At the r2SCAN+rVV10 level, barium bromate (C2/c) shows a modulus of elasticity in shear of 19 GPa and a Young's modulus of elasticity of 45 GPa.

At the HSE06 level, cubic potassium hexachlorostannate(IV) shows a theoretical E_g (direct) of 3.72 eV.

According to r²SCAN, MnNiAl₂ (P4/mmm) has a bulk modulus K of 111 GPa.

At the r2SCAN+rVV10 level, cubic CsSnCl3 (Pm-3m) shows a magnetic moment of 0.00 Bohr magnetons per atom.

At the r²SCAN level, LiAl₅S₈ (P4̄2m) shows an E_f of -1.30 eV atom⁻¹.

At the r²SCAN level, CaAuP(101̄3) (P6₃/mmc) shows a specific surface energy of 0.89 J/m^2.

According to r²SCAN, La2Co2Ag (Cmmm) has a density of 7.36 g/cm3, an energy relative to competing phases of 49 meV per atom, a cohesion energy of 4.12 eV atom⁻¹ and a density of states at the Fermi energy of 0.54 per eV per atom.

According to r²SCAN, BaSr₂O₃ (Immm) has a volume per atom of 18.5 Å³/atom.

According to r²SCAN, LaBi₂O₄Cl (P2₁/c) has a volume per atom of 18.5 Å³/atom.

According to optB86b-vdW, TeSe (P3121) has a density of 5.93 g/cm3 and an energy relative to competing phases of 5 meV per atom.

According to r2SCAN+D4, the (012) surface of C4S2F12 (P21/c) has a specific surface energy of 0.10 J/m^2.

According to derived from the RPA on the spins' coupling (on r2SCAN+U's orbitals), CdMnTe₂ (R3m) has a RPA energy of the ferromagnetic state relative to the most stable antiparallel order of 23 meV per magnetic atom.

At the HSE06 level, Na₃BiO₄ (P2/c) shows a theoretical E_g (direct) of 2.73 eV. In experiments on Na3BiO4 (P2/c), the band gap is 2.61 eV (monoclinic, powder).

According to diffusion Monte Carlo on cohesion (with LDA's fixed nodes, against r2SCAN), BaSbO₂I (Cmcm) has a cohesive energy correction ΔE_coh from diffusion quantum Monte Carlo of -0.04 eV atom⁻¹.

According to r2SCAN+rVV10, full-Heusler ScPd₂Sn has a density of 9.05 g/cm3, an energy relative to competing phases of -43 meV per atom, a cohesion energy of 5.05 eV atom⁻¹ and a density of states at the Fermi energy of 0.42 per eV per atom.

At the r2SCAN+rVV10 level, InAl₂As₃ (Cc) shows a modulus of elasticity in shear of 39 GPa and a Young's modulus of elasticity of 98 GPa.

At the r²SCAN level, LiCrS₂ (P3̄m1) shows a density of 3.24 g/cm3, an energy relative to competing phases of -80 meV per atom and a cohesion energy of 4.04 eV atom⁻¹. In the lab, LiCrS2 (P-3m1) shows a density of 3.26 g/cm³ (ordered NiAs type, X-ray density, X-ray diffraction).

At the the RPA on the volume (on r2SCAN's orbitals) level, rock-salt thorium monocarbide (Fm3̄m) shows a RPA atomic volume of 19.33 Å³/atom.

According to r²SCAN, MnAu (P4/mmm) has a density of 12.72 g/cm3, an energy relative to competing phases of -12 meV per atom, a cohesion energy of 3.67 eV atom⁻¹ and a density of states at the Fermi energy of 0.34 per eV per atom.

According to GGA-PBEsol, Co₂(AsO₄)Cl (P2₁/m) has a bulk modulus K of 87 GPa.

According to AFQMC on cohesion (against r2SCAN), ilmenite sodium bismuthate(V) has an auxiliary-field quantum Monte Carlo correction to the cohesive energy of -0.02 eV atom⁻¹.

According to r2SCAN+U, NdFeGe₂O₇ (P2₁/c) has a modulus of elasticity in shear of 58 GPa and a Young's modulus of elasticity of 153 GPa.

According to r²SCAN, τ-MnAl (P4/mmm) has a largest atomic magnetic moment of 3.16 Bohr magnetons, a magnetization of 0.00 T, an absolute DOS spin polarization at E_F of 0.00 % and a lowest energy among non-FM spin configurations, referenced to FM of -48 meV per magnetic atom. Measurements on MnAl (L1_0, P4/mmm) find a saturation magnetisation of 0.704 T (298 K). Measurements on MnAl (τ, P4/mmm) find an ordered moment of 1.94 μB (for Mn).

According to HSE06, Ag3PSe4 (Pmn21) has a theoretical band gap E_g of 1.41 eV.